Computed values

| Compound | Symmetry | Theory | Remark | V/N [Å³ per atom] | measured |
|---|---|---|---|---|---|
| α-Sb2O3 | - | DFT (r2SCAN) | - | 18.0 | volume = 17.10 Å³/atom (diffraction) |
| monoclinic Tl2CeP2S7 | No. 14 | PBE+D3 | D3 may have made this false | 25.2 | volume = 25.06 Å³/atom (175 K, diffraction) |
| gamma'-MoC | - | PBE+D3 | - | 10.3 | - |
| orthorhombic Sb2Se3 | No. 62 | AM05 | - | 27.7 | volume = 26.92 Å³/atom (diffraction) |
| cubic LiCu3TiS4 | No. 215 | AM05 | - | 17.9 | - |
| orthorhombic HoAu3 | No. 59 | rev-vdW-DF2 | - | 19.5 | volume = 19.13 Å³/atom (diffraction) |
| Pb3Bi2S6 | Cmcm | DFT (r2SCAN) | - | 26.3 | volume = 25.89 Å³/atom (diffraction) |
| CsCl-type ScRu | - | optB86b-vdW | - | 16.1 | volume = 16.43 Å³/atom (diffraction) |
| orthorhombic Ba3P3O10Cl | No. 29 | DFT (PBE) | - | 17.3 | volume = 16.64 Å³/atom (293 K, diffraction) |
| trigonal Te | P3121 | BLYP | - | 46.8 | volume = 33.77 Å³/atom (diffraction) |
| half-Heusler TiNiSb | - | DFT (PBEsol) | - | 16.9 | volume = 16.87 Å³/atom (diffraction) |
| WOF4 | P-1 | HSE06+D3 | D3 may have made this false | 14.6 | WOF4 (C2/m): volume = 14.86 Å³/atom (diffraction) |